r2SCAN+U run on BaNi₄O₈ (space group R-3m) finished: bulk modulus = 98 GPa
DFT-r2SCAN run on Hf₃TaN₄ (space group Pm-3m) finished: bulk modulus = 298 GPa
r2SCAN+rVV10 run on MgBeSe₂ (space group I-42d) finished: bulk modulus = 64 GPa
r2SCAN+rVV10 run on TlBiSe₂ (space group R-3m) finished: bulk modulus = 43 GPa; vs measured: bulk modulus = 35.1 GPa (powder, equation of state under pressure)
DFT-r2SCAN run on Sc4V23FeGe24 (space group C2) finished: bulk modulus = 140 GPa
DFT-r2SCAN run on CaLaGa (space group P6₃/mmc) finished: bulk modulus = 42 GPa
r2SCAN+rVV10 run on PtTl (space group P6/mmm) finished: bulk modulus = 123 GPa
DFT-r2SCAN run on AgBe₁₅Ge₁₆P₃₂ (space group P-4) finished: bulk modulus = 90 GPa
DFT-r2SCAN run on CuSbSe (space group Pmn21) finished: bulk modulus = 73 GPa
DFT-r2SCAN run on Ba₂Y(BO₃)₂Cl (space group P2₁/m) finished: bulk modulus = 76 GPa
DFT-r2SCAN run on Zr2Nb2Pt (space group I4/mmm) finished: bulk modulus = 157 GPa
DFT-r2SCAN run on LuYO2(O2) (space group Cm) finished: bulk modulus = 165 GPa
DFT-r2SCAN run on PbGaO(BO₃) (space group Pnma) finished: bulk modulus = 78 GPa
r2SCAN+U run on Gd₂Ni₂O₅ (space group P4/mmm) finished: bulk modulus = 149 GPa
DFT-r2SCAN run on Ti₃Ge (space group P4₂/n) finished: bulk modulus = 127 GPa
r2SCAN+rVV10 run on CuHg₈Cd₃Te₁₂ (space group P1) finished: bulk modulus = 44 GPa